Computed values

| Formula | Symmetry | Theory | Remark | Calculated band-gap energy [eV] | expt. |
|---|---|---|---|---|---|
| BaPd<sub>2</sub>Sb<sub>2</sub> | P4/nmm | DFT (r2SCAN) | - | 0.00 | - |
| CuPt-ordered Ga<sub>0.5</sub>Al<sub>0.5</sub>As | R3m | G0W0 with spin-orbit coupling | - | 1.88 | - |
| ZrNbO<sub>4</sub>F | P222<sub>1</sub> | hybrid DFT (HSE06) | - | 4.71 | - |
| hexagonal ErInO<sub>3</sub> | - | r2SCANh | 4f levels left out | 3.35 | - |
| α-quartz-type beryllium fluoride | - | hybrid DFT (HSE06) | - | 10.91 | - |
| SrBi2O6 | P-31m | HSEsol | - | 3.00 | optical gap 2.0 eV (diffuse reflectance) |
| ZnAl<sub>2</sub>GeN<sub>4</sub> | Pmn2<sub>1</sub> | an optimally tuned hybrid with spin-orbit coupling | - | 4.93 | - |
| wadeite (K<sub>2</sub>ZrSi<sub>3</sub>O<sub>9</sub>) | - | hybrid DFT (HSE06) | - | 6.68 | - |
| alpha-cobalt(II) orthosilicate | - | DFT (r2SCAN) | - | 1.16 | - |
| ilmenite sodium bismuthate(V) | - | hybrid DFT (HSE06) | - | 2.65 | band gap 2.6 eV |
| Al5P3Se3 | Cm | hybrid DFT (HSE06) | - | 2.12 | - |
| Mg<sub>2</sub>CdO<sub>3</sub> | P-3m1 | hybrid DFT (HSE06) | - | 3.65 | - |
| ZnBeO<sub>2</sub> | Pna2<sub>1</sub> | hybrid DFT (HSE06) | - | 4.79 | - |
| Zn<sub>2</sub>SnSiP<sub>4</sub> | I-4 | G0W0 with spin-orbit coupling | - | 2.04 | - |
| BaCa<sub>6</sub>Mg<sub>6</sub> | Immm | DFT (r2SCAN) | - | 0.00 | - |
| CsGaS<sub>2</sub>-mC16 | - | r2SCAN+rVV10 | - | 3.75 | - |
| CsAg3Se2 | C2/m | r2SCANh | - | 1.04 | - |
| Y<sub>2</sub>Fe<sub>2</sub>Si<sub>2</sub>C | C2/m | DFT (PBEsol) | - | 0.00 | band gap 0 eV (a metal, no gap) |
| Pr<sub>2</sub>SiO<sub>4</sub>(CN<sub>2</sub>) | P-1 | r2SCANh | 4f levels left out | 5.02 | - |
| YAgF<sub>4</sub> | P4/mmm | PBE0 | - | 5.55 | - |
| YCuTe<sub>2</sub> | P3m1 | hybrid DFT (HSE06) | - | 1.19 | YCuTe2 (low-temperature trigonal, P-3m1): band gap 0.6 eV (ceramic) |
| pyrite-type CdSe<sub>2</sub> | Pa-3 | hybrid DFT (HSE06) | - | 1.49 | - |
| monoclinic Lu2O3 | C2/m | DFT (r2SCAN) | - | 4.50 | Lu2O3 (cubic, Ia-3): band gap 5.8 eV |
| In2Se5 | C2/m | HSE06+D3 | - | 1.44 | - |